Task: estimate the DFT (PBEsol) result for Ni2Au2In3Sn3 (No. 156) (under biaxial strain of +1.6% in the (10-10) plane).
Answer: unit-cell edge length c 13.21 angstrom, crystallographic density D_x 9.668 g/cm3, ⟨d_NN⟩ 2.638 angstrom, minimum distance from Au to its nearest neighbors 2.627 angstrom, maximum first-shell bond length around gold 3.085 angstrom and ε_zz (z normal to the (10-10) plane) -1.604 %

Q: What does DFT (PBEsol) give for γ-WO3 (under biaxial strain of +2.4% in the (100) plane)?
A: The unit-cell edge length c is 7.881 angstrom, the crystallographic density D_x is 6.778 g/cm3, the ⟨d_NN⟩ is 1.817 angstrom and the minimum distance from O to its nearest neighbors is 1.777 angstrom.
When WO3 (monoclinic, P21/c) is measured, a = 7.297, b = 7.528, c = 7.68 Å (powder, P21/n setting, XRD Rietveld refinement, on the paper's own axes). When unstrained WO3 (P21/c) is measured, the density is 7.16 g/cm³ (crystalline, approximate).

Q: What does DFT (PBEsol) give for Mg3SeTe2 (No. 119) (remark: doubtful)?
A: The unit-cell edge length c is 18.65 angstrom.

Q: What does PBE+D3(BJ) give for AlBNP (No. 187) (uniaxial strain ∥ [11-20]: -1%)?
A: The unit-cell edge length c is 6.501 angstrom, the crystallographic density D_x is 2.466 g/cm3, the ⟨d_NN⟩ is 1.815 angstrom, the minimum distance from N to its nearest neighbors is 1.816 angstrom, the maximum first-shell bond length around nitrogen is 1.819 angstrom and the mean transverse strain ε_trans is 0.169 %.

Task: estimate the r2SCAN meta-GGA result for Hf2TiVN4 (No. 99) (uniaxial strain ∥ [100]: -2.4%).
Answer: unit-cell edge length c 8.811 angstrom, crystallographic density D_x 10.21 g/cm3, ⟨d_NN⟩ 2.077 angstrom, minimum distance from Ti to its nearest neighbors 1.984 angstrom, maximum first-shell bond length around titanium 2.367 angstrom and mean transverse strain ε_trans 0.642 %

Q: What does DFT (PBEsol) give for CaPb5SnGeO2 (No. 38) (remark: doubtful)?
A: The unit-cell edge length c is 10.25 angstrom.

Q: What does DFT (PBE) give for Ti3Ru5RhAl3 (No. 99) (uniaxial strain ∥ [100]: +3%)?
A: The unit-cell edge length c is 17.98 angstrom, the crystallographic density D_x is 8.041 g/cm3, the ⟨d_NN⟩ is 2.622 angstrom, the minimum distance from Ti to its nearest neighbors is 2.599 angstrom, the maximum first-shell bond length around titanium is 3.150 angstrom and the mean transverse strain ε_trans is -0.763 %.

Task: estimate the DFT (PBE) result for LiBiSn2O6 (P4/mmm) (remark: doubtful).
Answer: unit-cell edge length c 8.185 angstrom

Q: What does DFT (PBEsol) give for Ge3Si7 (No. 160) (under biaxial strain of +1.6% in the (010) plane)?
A: The unit-cell edge length c is 48.46 angstrom, the crystallographic density D_x is 3.214 g/cm3, the ⟨d_NN⟩ is 2.393 angstrom, the minimum distance from Si to its nearest neighbors is 2.378 angstrom, the maximum first-shell bond length around silicon is 2.440 angstrom and the ε_zz (z normal to the (010) plane) is -0.753 %.

Q: What does DFT (PBEsol) give for HfWN2 (No. 164) (under biaxial strain of +0.5% in the (10-10) plane)?
A: The unit-cell edge length c is 5.864 angstrom, the crystallographic density D_x is 15.07 g/cm3, the ⟨d_NN⟩ is 2.212 angstrom, the minimum distance from W to its nearest neighbors is 2.195 angstrom, the maximum first-shell bond length around tungsten is 2.195 angstrom and the ε_zz (z normal to the (10-10) plane) is -0.397 %.

Q: What does DFT (PBEsol) give for Na2Zn2CSe (P4mm) (-1.2% uniaxial strain along [001]) (remark: doubtful)?
A: The unit-cell edge length c is 6.964 angstrom, the minimum distance from Na to its nearest neighbors is 2.821 angstrom and the maximum first-shell bond length around sodium is 3.025 angstrom.

Q: What does DFT (PBEsol) give for anti-Ruddlesden–Popper Ba4As2O (No. 139) (under biaxial strain of +2.4% in the (100) plane)?
A: The unit-cell edge length c is 17.54 angstrom, the crystallographic density D_x is 5.030 g/cm3, the ⟨d_NN⟩ is 2.932 angstrom, the minimum distance from O to its nearest neighbors is 2.550 angstrom, the maximum first-shell bond length around oxygen is 2.638 angstrom and the ε_zz (z normal to the (100) plane) is -0.998 %.
Experimentally, unstrained Ba4As2O (I4/mmm) has c = 17.336 Å.

Q: What does DFT (PBEsol) give for Ta2NbN3 (No. 174) (under biaxial strain of -0.5% in the (10-10) plane)?
A: The unit-cell edge length c is 2.881 angstrom, the crystallographic density D_x is 12.30 g/cm3, the ⟨d_NN⟩ is 2.070 angstrom, the minimum distance from N to its nearest neighbors is 2.028 angstrom, the maximum first-shell bond length around nitrogen is 2.161 angstrom and the ε_zz (z normal to the (10-10) plane) is 0.373 %.

Q: What does DFT (PBEsol) give for Tl3AsS3 (No. 160) (under biaxial strain of -2% in the (11-20) plane)?
A: The unit-cell edge length c is 6.835 angstrom, the crystallographic density D_x is 7.322 g/cm3, the ⟨d_NN⟩ is 2.571 angstrom, the minimum distance from As to its nearest neighbors is 2.264 angstrom, the maximum first-shell bond length around arsenic is 2.270 angstrom and the ε_zz (z normal to the (11-20) plane) is 3.087 %.
In the lab, unstrained Tl3AsS3 (R3m) shows a = 9.57, c = 6.991 Å (diffraction). In the lab, unstrained Tl3AsS3 (ellisite, R3m) shows a density of 7.04 g/cm³ (X-ray density, X-ray diffraction).

Q: What does PBE+D3(BJ) give for Zr2S3Se (P3m1) (remark: doubtful)?
A: The unit-cell edge length c is 12.09 angstrom.

Task: estimate the DFT (PBEsol) result for CdHgS2 (No. 156) (under biaxial strain of +0.8% in the (10-10) plane).
Answer: unit-cell edge length c 6.805 angstrom, crystallographic density D_x 6.178 g/cm3, ⟨d_NN⟩ 2.539 angstrom, minimum distance from Hg to its nearest neighbors 2.550 angstrom, maximum first-shell bond length around mercury 2.558 angstrom and ε_zz (z normal to the (10-10) plane) -0.914 %